Simulation summary

Within DFT (r2SCAN), C15H9NO3 [P-1, no. 2] is found to have a r2SCAN gap without SOC of 2.48 eV.
C14H16Cl2PtS2 [P-1, no. 2] was studied in r²SCAN+rVV10, where its atomic volume equals 11.0 Å³ per atom. When it is measured, the volume is 11.44 Å³/atom (150 K, diffraction).